rigid-ion Morse (force field) gives orthorhombic TiSi2O6 (space group No. 21) ((001) biaxial strain, ε = -2%) a volume per atom of 15.3 A^3/atom.
MACE-MPA-0 (machine-learned potential) predicts that rhombohedral YCuOSe (space group No. 160) has a volume per atom of 18.3 A^3/atom.
PET-OMat-S (machine-learned potential) predicts that orthorhombic PtNiSi2 (space group No. 31) (-1.2% [100] uniaxial strain) has a volume per atom of 13.8 A^3/atom.
PET-OMat-S (machine-learned potential) gives monoclinic Fe7Ni (space group No. 12) ((001) biaxial strain, ε = -1%) a volume per atom of 11.3 A^3/atom.
rigid-ion Morse (force field) gives monoclinic zirconium germanate (space group No. 14) a volume per atom of 11.0 A^3/atom. Experimentally, ZrGeO4 (I41/a) has a volume of 10.41 Å³/atom (diffraction).
PBE gives hexagonal LaRu3Si2 (space group No. 191) (at 8 gigapascals) a volume per atom of 16.2 A^3/atom. When LaRu3Si2 (P63/m) at ambient pressure is measured, the volume is 16.55 Å³/atom (diffraction).
GFN1-xTB (tight binding) gives wurtzite GaAs (space group P63mc) (-1.5% biaxial strain in the (0001) plane) a volume per atom of 23.5 A^3/atom. Measurements on unstrained GaAs (F-43m) find a volume of 22.59 Å³/atom (diffraction).
r2SCAN+D4 predicts that tetragonal lanthanum dicarbide (at 4 gigapascals) has a volume per atom of 16.3 A^3/atom. In the lab, LaC2 (I4/mmm) at ambient pressure shows a volume of 16.95 Å³/atom (diffraction).